First-principles data

At the HSE06+D3 level, Heusler Ru2MnGa (Fm-3m) shows a volume of 12.9 Å³ per atom.

At the PET-OMat (a learned potential that was trained on PBE), at its own relaxed structure and not DFT's level, potassium tetrasilicate (K₂Si₄O₉) (P6₃/m) shows a volume of 12.5 Å³ per atom. When it is measured, the volume is 12.00 Å³/atom (diffraction).

At the rVV10 level, CaNb2O6 (Pbcn) shows a volume of 12.9 Å³ per atom. In experiments on CaNb2O6 (Pbcn), the volume is 12.41 Å³/atom (diffraction).

At the HSE06+D3 level, Pb₅S₂I₆ (C2/m) shows a volume of 34.0 Å³ per atom. When it is measured, the volume is 35.26 Å³/atom (diffraction).

According to PBE+D3, siderite (FeCO3) (R-3c) (remark: D3 may have made this false) has a volume of 9.7 Å³ per atom. Experimentally, it has a volume of 9.75 Å³/atom (diffraction).

According to PBEsol, K₄Nb₂S₁₁ (Pca2₁) has a volume of 25.5 Å³ per atom. Measurements on it find a volume of 25.87 Å³/atom (293 K, diffraction).

According to vdW-DF-cx, Ba₂BiInSe₅ (Cmc2₁) has a volume of 29.8 Å³ per atom. Experimentally, Ba2BiInSe5 (Cmc21) has a volume of 30.29 Å³/atom (293 K, diffraction).

At the optB88-vdW level, spinel ZnCr2S4 (Fd-3m) shows a volume of 17.9 Å³ per atom. As measured, it has a volume of 17.78 Å³/atom (diffraction).

At the optB88-vdW level, Cs3As (P63cm) shows a volume of 46.4 Å³ per atom. Measurements on it find a volume of 46.77 Å³/atom (293 K, diffraction).

At the MS2 level, indium fluoride (InF₃) (R-3c) shows a volume of 15.1 Å³ per atom. Measurements on it find a volume of 15.19 Å³/atom (diffraction).

According to PBEsol, SrMg₃SiN₄ (I4₁/a) has a volume of 12.5 Å³ per atom. In experiments on it, the volume is 12.40 Å³/atom (293 K, diffraction).

According to vdW-DF2, orthorhombic tantalum(V) nitride has a volume of 13.6 Å³ per atom. When it is measured, the volume is 12.82 Å³/atom (diffraction).